Crystal, Space group, Case, Method, Result, lab value
BaScSiF, P4/nmm, -0.75% biaxial strain in the (100) plane, HSE06, theoretical minimum direct band gap 1.420 eV; elastic strain energy 0.800 meV atom⁻¹; average in-plane stress (tensile positive) -0.683 GPa, -
TaVPt6, Cmmm, +2.4% biaxial strain in the (001) plane, r2SCAN, min. optical phonon freq. at Γ (imag. as negative) 46.67 1/cm, -
La6Cu3Ni, Amm2, +0.5% uniaxial strain along [010], PBEsol, average volume per atom 24.9 Å³/atom, -
scheelite NbYO4, -, -, r2SCAN+D3(BJ), theoretical minimum direct band gap 4.533 eV, NbYO4 (C2/c): band gap 4.4 eV (transmittance)
Heusler AlCo2Ti, Fm-3m, -, vdW-DF-cx, mean density of states in a window of roughly ±0.2 eV centred on E_F 0.547 states/eV per atom; mean carrier speed at the Fermi energy 2.911 10⁵ m/s; near-E_F spin polarization 44.70 %; maximum local spin moment 0.515 μB, ordered moment 0.35 μB (for Co)
TiInNaF6, P312, -, HSE06, theoretical electronic band gap 4.14 eV, -
MoTa2V3C6, P4mm, -, HSE12, mean density of states in a window of roughly ±0.4 eV centred on E_F 0.311 states/eV per atom, -
V2TiCaO8, I-4m2, with the lattice vectors of CaZrV2O8, LDA+U, theoretical electronic band gap 1.82 eV, -